Simulation summary

Calculations on La3NbO7 (space group Pnma) (-1.2% biaxial strain in the (100) plane) with DFT-r2SCAN yield a cell parameter a of 7.836 angstrom, a b lattice parameter of 11.04 angstrom, a lattice constant c of 7.592 angstrom, a ρ_calc of 6.288 g/cc, a ⟨dNN⟩ of 2.146 angstrom and a shortest O nearest-neighbour distance of 1.939 angstrom. In the lab, La3NbO7 (Pnma) shows a = 7.747, b = 11.149, c = 7.611 Å (diffraction, on the paper's own axes).
With DFT-PBEsol, we obtain for gamma′-NbCo3 (uniaxially strained by -0.8% along [001]) a density of states N(E) averaged over approximately EF ± 0.2 eV of 0.935 states/eV per atom, an average Fermi velocity of 2.704 10⁵ m/s, a strain energy of 0.660 meV/atom and an axial stress under uniaxial loading (tensile positive) of -2.268 GPa.
With DFT-PBEsol, we obtain for hexagonal Li3Sb (space group P63/mmc) (+3.6% biaxial (0001) strain at constant perpendicular cell length) a strain energy of 12.29 meV/atom and an average of the two in-plane principal stresses (tension taken as positive) of 2.787 GPa.
Calculations on trigonal RbLiGeF6 (space group P312) (+3% biaxial strain parallel to (11-20)) with SevenNet-l3i5 (machine-learned potential) yield a volume of 16.8 A^3/atom.
With GLLB-SC, we obtain for HgTl2PbBr4 (space group C2/m) (-1.5% biaxial strain in the (100) plane, other dimensions held) a calculated band gap of 3.15 eV.
With DFT-HSE06, we obtain for rhombohedral InAl4N2As3 (space group R3m) (lattice parameters set to InAl4N2P3 values) a calculated band gap of 0.00 eV.
With Stillinger-Weber (force field), we obtain for Cd2Hg4S3Se3 (space group Cm) a modulus of rigidity (Hill average) of 25.64 GPa, a Hill-averaged Young's modulus of 67.14 GPa, a ν_VRH of 0.309, a longitudinal wave velocity of the polycrystalline aggregate of 3.612 km/s, a vt (polycrystal) of 1.899 km/s and a Debye temperature (elastic) of 212.1 K.
With PBEsol+U, we obtain for hexagonal DyCu3B2 (space group P6/mmm) a spin polarisation near the Fermi level of 5.38 % and a maximum local spin moment of 5.072 μ_B.
With DFT (LDA), we obtain for trigonal YAlSi2 (space group P-3m1) a density of states N(E) averaged over approximately EF ± 0.2 eV of 0.269 states/eV per atom.
With HISS, we obtain for trigonal SnHfMoS6 (space group P3m1) (at p = 6 GPa) a density of states N(E) averaged over approximately EF ± 0.2 eV of 0.129 states/eV per atom.
Calculations on monoclinic C12H12S4 (space group P21/c) (at p = 3 GPa) with r2SCAN+D3(BJ) yield a lowest zone-centre optic mode frequency (negative when imaginary) of 30.32 cm-1.
Calculations on cubic Ba2HfMoO6 (space group Fm-3m) with AM05 yield a calculated band gap of 0.00 eV.